First-principles data

compound  space group  system  lab value  functional  volume [Å³/atom]
Cd4ZnO5  R3m  -  -  DFT-PBEsol  15.4
Al$_5$PtCu$_4$  P4/mmm, tetragonal  -  -  DFT-HSE06  13.6
Sc$_2$Y$_5$LaO$_{12}$  P1, triclinic  -  -  PET-MAD-S 1.6+D3(BJ) (machine-learned potential)  14.3
AgNb$_5$  Cmmm, orthorhombic  -  -  DFT-PBEsol  17.3
PdCo$_4$  I4/mmm, tetragonal  +0.75% equibiaxial strain in (100)  -  PET-OMat-S (machine-learned potential)  12.0
Na$_9$NTe$_3$  Pm$\bar{3}$m, cubic  -  -  DFT-r2SCAN  25.6
C$_{11}$H$_{13}$ClN$_2$O  P$\bar{1}$, triclinic  +0.5% strain applied along the [100] axis  unstrained C11H13ClN2O (P-1): volume = 9.93 Å³/atom (296 K, diffraction)  HSE06+D3  9.6
HgPbCdMgSe$_4$  I$\bar{4}$, tetragonal  -  -  DFT-r2SCAN  30.8
MoSeTe  Cm, monoclinic  -  -  rev-vdW-DF2  23.0
C28H16N2  C2/c  at 3 GPa  C28H16N2 (C2/c) at ambient pressure: volume = 10.38 Å³/atom (190 K, diffraction)  r2SCAN+D3(BJ)  8.6
Zr$_5$Sc  Cm, monoclinic  1 GPa  -  DFT-PBEsol  22.3
AuSi$_2$  Pbca, orthorhombic  -  -  DFT-PBEsol  17.1
NiMoTi$_2$  P4/mmm, tetragonal  -  -  MS1  14.6
Ge$_2$Cu$_3$ZnO$_6$  P4mm, tetragonal  -  -  r2SCAN+rVV10  13.1
ZrPt$_3$TeSe$_7$  P3m1, trigonal  -  -  rev-vdW-DF2  22.5
ZrS5  Cmcm  -  -  rev-vdW-DF2  22.1
Be3PbS4  P-43m  -  -  MS-PBEl  19.2
PtSn$_2$S$_6$  C2/m, monoclinic  -1.5% equibiaxial strain in (001)  -  PET-OMat-S+D3(BJ) (machine-learned potential)  20.3
Zr$_4$MgN$_5$  Immm, orthorhombic  -  -  DFT-HSE06  11.6
Ni$_3$CoRu$_6$  P4mm, tetragonal  -  -  DFT-PBEsol  12.2
KRbCl$_2$F$_{12}$  R$\bar{3}$, rhombohedral  +1% equibiaxial strain in (11$\bar{2}$0)  -  DFT-PBEsol  15.2
Ga$_4$MoVHf  I$\bar{4}$m2, tetragonal  -  -  LDA+SOC  14.9
C10H16O5  P1  at 0.5 GPa  C10H16O5 (P1) at ambient pressure: volume = 8.60 Å³/atom (200 K, diffraction)  PET-OMAD-S+D3(BJ) (machine-learned potential)  7.8
Cd$_3$Pb$_2$SeTe$_4$  I4mm, tetragonal  -  -  SevenNet-0 (machine-learned potential)  30.7
LaPS  Pnma  -  -  DFT-HSE06  22.9
ordered Hf$_{0.8}$Zr$_{0.2}$Ag  P4/mmm, tetragonal  -  -  DFT-HSE06  19.6
dhcp aluminum  -  +2.25% equibiaxial strain in (0001)  unstrained Al (Fm-3m): volume = 16.60 Å³/atom (diffraction)  EAM (force field)  17.1
In$_2$Sb$_7$  P$\bar{3}$1m, trigonal  -  -  DFT-r2SCAN  32.1
Al$_5$CuNi$_2$  Imm2, orthorhombic  -  -  DFT-r2SCAN  13.1
TaVO4  Pmn21  -  -  DFT-r2SCAN  11.2
Ba2ScO4  I4/mmm  -  -  DFT-PBEsol  16.2
AuSrAs  P$\bar{6}$m2, hexagonal  +2.4% equibiaxial strain in (0001)  -  DFT-PBEsol  24.9